KH2PO4 (Fdd2): calculated and measured properties

### Volume
| source | value | notes |
|---|---|---|
| DFT-PBEsol | 11.98 Å³/atom | calculated |
| r²SCAN+rVV10 | 11.75 Å³/atom | calculated |
| hybrid DFT (HSE06) | 12.43 Å³/atom | calculated |
| DFT-PBE | 12.89 Å³/atom | calculated |
| DFT (r2SCAN) | 12.1 Å³/atom | calculated |
| MACE-MPA-0 (machine-learned potential) | 12.77 Å³/atom | calculated |
| expt. | 11.85 Å³/atom | diffraction |

### Polarization
| source | value | notes |
|---|---|---|
| r²SCAN+rVV10, at 0 K, by one route | 6.3 μC/cm² | calculated |
| DFT (r2SCAN) | 6.2 μC/cm² | calculated |
| expt. | 5 μC/cm² | spontaneous polarisation, orthorhombic, single crystal, 100 K |
| expt. | 4.8 μC/cm² | spontaneous polarisation, maximum value, below Curie temperature |
| expt. | 4.7 μC/cm² | spontaneous polarisation, orthorhombic |
| expt. | 4.95 μC/cm² | spontaneous polarisation, maximum, far below Curie point |

### Static dielectric constant
| source | value | notes |
|---|---|---|
| DFT (r2SCAN) | 5.9 | calculated |
| expt. | 4.9 | low-temperature value from linear fit of data 15 mK to 7 K, extrapolated to 0 K |